Simulation summary

At the DFT-PBEsol level, Sc incorporated on the Zr sublattice (Sc_Zr) in rhombohedral ordered Hf0.6Zr0.4C [R-3m, rhombohedral] (16.7% Sc doping) shows a lattice constant a of 3.272 Å, a lattice constant c of 40.10 Å, a mean distance from the doped site to its 6 nearest neighbours of 2.336 Å and a change in volume per atom of -0.246 %.
Measurements on SnO2 (P42/mnm) find an ionisation energy of 7.9 eV (valence band maximum relative to vacuum). At the revPBE level, rutile SnO2 (100) [P42/mnm, tetragonal] (4.8 Å thick layer) shows an ionization energy of 7.89 eV.
At the SevenNet-0 (machine-learned potential) level, tetragonal LaSbTe (100) [P4/nmm, tetragonal] (10.9 Å thick layer) shows a surface energy of 0.62 J/m2.
At the DFT-PBE level, K2NiF4-type Sr2MnO4 (remark: not the ground state; doubtful) shows a density of states within about 0.2 eV of the Fermi level of 0.080 states/eV per atom and a spin polarisation near the Fermi level of 99.77 %.
At the GFN1-xTB (tight binding) level, a sheet of Nb2Se3S shows a computed band gap of 0.00 eV.
Measurements on Ga2AlN3 (alloy, P63mc) find a band gap of 4.09 eV (film, photoluminescence peak). At the DFT-PBEsol level, Si substituting for Ga (site 2 of 2) in Ga2AlN3 [P63mc] (1 in 16) shows a computed widest gap near the Fermi level of 2.251 eV and a computed gap between filled and empty levels of 0.000 eV.
At the DFT-PBEsol level, Au2CoSn [P4mm] shows a net magnetic moment of 0.27 μB/atom.
According to DFT-HSE06, an atomically thin sheet of monoclinic ordered MgBr0.5Cl1.5 [C2/m, monoclinic] (2 monolayers) has a computed smallest direct gap of 6.762 eV.
At the DFT-PBEsol level, CuPt-ordered InP0.5As0.5 (11-20) (8.5 Å thick layer) shows an electron affinity of 4.02 eV.
At the DFT-r2SCAN level, an atomically thin sheet of Zr3SeS5 shows an electron affinity of 5.26 eV.
According to DFT-r2SCAN, Li2TaNbO6 [R3] has a volume of 10.5 Å³/atom.
According to PBEsol+D3, trigonal GaAlNAs (11-20) [P3m1, trigonal] (3.6 Å thick layer) has an electron affinity of 3.26 eV.
As measured, Cu3P (P-3c1) has a = 6.954, c = 7.149 Å. At the DFT-PBE level, Cu3P [P-3c1] shows a lattice constant a of 6.996 Å and a lattice constant c of 7.208 Å.
At the HSE06@PBE level, a neutral Se-on-Ge antisite defect (Se_Ge) (site 2 of 2) in triclinic Ge2Sb4SeTe7 [P1, triclinic] (supercell of 28 atoms) shows a computed widest gap near the Fermi level of 0.386 eV and a computed gap between filled and empty levels of 0.386 eV.
According to DFT-PBE, Zn incorporated on the Ga sublattice (Zn_Ga) (next to 3 As and 1 Sb) in trigonal Ga3AsSb2 [P3m1, trigonal] (1 out of 12) has a density of states within about 0.4 eV of the Fermi level of 0.139 states/eV per atom.
According to DFT-PBEsol, TiTaMoSi6 [P2] has a density of states within about 0.4 eV of the Fermi level of 0.325 states/eV per atom.
At the SevenNet-l3i5 (machine-learned potential) level, a neutral Ac-site vacancy (V_Ac) in hexagonal Ac3In [P63/mmc, hexagonal] (Ac-rich limit, 24-atom supercell) shows a formation energy of 0.39 eV.
At the PET-OMat-S (machine-learned potential) level, tetragonal CoPdNi [I4mm, tetragonal] (remark: without LO-TO splitting) shows a highest zone-center phonon frequency of 258 cm-1.
At the DFT-HSE06 level, antifluorite K2O (110) [Fm-3m, cubic] (4.5 Å thick layer) shows an ionization energy of 2.91 eV.
Measurements on K4HgAs2 (R-3m) find a = 5.763, c = 27.696 Å (diffraction). At the DFT-PBEsol level, K4HgAs2 [R-3m] shows a lattice constant a of 5.713 Å, a lattice constant c of 27.71 Å, a density of 3.223 g/cm³, a mean distance to the nearest neighbour of 2.980 Å and a mean distance from As to its nearest neighbour of 2.487 Å.
According to DFT-PBEsol, monoclinic ordered Mg0.75Zn0.25O [C2/m, monoclinic] has a lattice constant a of 9.906 Å, a lattice constant b of 2.992 Å and a lattice constant c of 5.175 Å.
At the PBE+D3(BJ) level, a sheet of BiSbTe3 [P2/m] (2 layers) shows an electron affinity of 4.35 eV.
According to PBE+D3(BJ), an atomically thin sheet of monoclinic As2Sb2Se3Te3 [Cm, monoclinic] (1-layer) has a mean distance to the nearest neighbour of 2.627 Å, a height between the outermost atoms of 3.654 Å, a lattice constant a of 3.980 Å and a lattice constant b of 22.83 Å.
According to DFT-PBE, the (100) surface of HfZr2N3 [C2/m] (13.7 Å film) has a surface energy of 1.38 J/m2.
In the lab, BaSO3 (P21/m) shows a density of 4.44 g/cm³ (monoclinic, 298 K). According to DFT-PBEsol, monoclinic BaSO3 [P21/m, monoclinic] has a lattice constant a of 4.616 Å, a lattice constant b of 5.456 Å, a lattice constant c of 6.574 Å, a density of 4.537 g/cm³, a mean distance to the nearest neighbour of 1.785 Å and a β of the conventional cell of 106.0 °.
According to DFT (LDA), an atomically thin sheet of 1T-PtSe2 (4 monolayers) (remark: doubtful) has a density of states within about 0.2 eV of the Fermi level of 0.207 states/eV per atom.
At the DFT-PBEsol level, HfGeSi4N8 [Pm] shows a hole mass (harmonic mean over directions) of 1.222 m_e.
According to HSE06@PBE, trigonal Sr2CaF6 (11-20) [P-3m1, trigonal] (3.9 Å thick layer) has an electron affinity of 0.97 eV.
At the DFT-PBE level, tetragonal PdPb2 (101) [I4/mcm, tetragonal] (9.1 Å thick layer) shows a mean distance to the nearest neighbour of 2.880 Å, a distance between the film's outermost nuclei of 7.322 Å and a shortest distance between two atoms of 2.794 Å.
At the DFT-PBE level, orthorhombic Cd2ZnSeTe2 (010) [Imm2, orthorhombic] (4.3 Å thick layer) (remark: doubtful: it includes the strain energy of another functional's geometry) shows a surface energy of 0.24 J/m2.
According to PBE+D3, tetragonal Ga3N2As (100) [I-4m2, tetragonal] (3.5 Å thick layer) has a work function of 3.86 eV.
When CsCl (Pm-3m) is measured, the ionisation energy is 7.71 eV (photoelectric threshold). According to rVV10, β-CsCl (001) (14.2 Å thick layer) has an ionization energy of 5.87 eV.